First-principles data

| Compound | Space group | Functional | V/N [Å3/atom] | experiment |
|---|---|---|---|---|
| Mn2B (dimanganese boride) | I4/mcm | MACE-MPA-0 (machine-learned potential) | 8.9 | volume = 9.29 Å³/atom (diffraction) |